Computed values

## ZnSnP2 in P-4m2, at 8 GPa
PET-OMat-S (machine-learned potential) results
cell volume per atom: 21 Å³ per atom

## Al<sub>4</sub>MoTi<sub>3</sub> in C2/m
HISS results
cell volume per atom: 16 Å³ per atom

## zinc telluride in P6<sub>4</sub>22, +2.25% uniaxial strain along [0001]
LDA results
cell volume per atom: 25 Å³ per atom
experimental value: unstrained ZnTe (F-43m): volume = 28.08 Å³/atom (diffraction)

## Sn<sub>2</sub>Pb<sub>3</sub>S<sub>3</sub>Se<sub>2</sub> in R3m
HSE results
cell volume per atom: 27 Å³ per atom

## ordered Sn<sub>0.375</sub>Si<sub>0.125</sub>Ge<sub>0.5</sub> in Amm2
r²SCAN results
cell volume per atom: 27 Å³ per atom

## Al<sub>4</sub>P<sub>2</sub>AsSb in Amm2, -1.5% biaxial strain in the (001) plane
N12 results
cell volume per atom: 22 Å³ per atom

## AlAgZr<sub>2</sub> in Pmmm
r²SCAN results
cell volume per atom: 19 Å³ per atom

## AgPdSc in I4mm
GGA-PBEsol results
cell volume per atom: 17 Å³ per atom

## Zn<sub>3</sub>CdSe<sub>2</sub>Te<sub>2</sub> in R3m, +0.75% uniaxial strain along [11-20]
HSE results
cell volume per atom: 28 Å³ per atom

## HgSr<sub>2</sub>O<sub>2</sub>Br<sub>2</sub> in C2/m
LDA results
cell volume per atom: 22 Å³ per atom

## In3Al3NP5 in P3m1, +1% uniaxial strain along [1-100]
LDA results
cell volume per atom: 21 Å³ per atom

## Al<sub>5</sub>In<sub>2</sub>Sb<sub>4</sub>As<sub>3</sub> in R3m, at 2 GPa
r²SCAN results
cell volume per atom: 27 Å³ per atom

## Cd2HgZnS4 in R3m
r²SCAN results
cell volume per atom: 24 Å³ per atom

## InTeS in Cmcm, at 1.5 GPa
r²SCAN results
cell volume per atom: 26 Å³ per atom

## Al<sub>2</sub>GaN<sub>3</sub> in Imm2, at 12 GPa
PET-MAD-S 1.6 (machine-learned potential) results
cell volume per atom: 10 Å³ per atom

## PdZr<sub>2</sub>As<sub>3</sub> in P-4m2
r2SCAN+SOC results
cell volume per atom: 19 Å³ per atom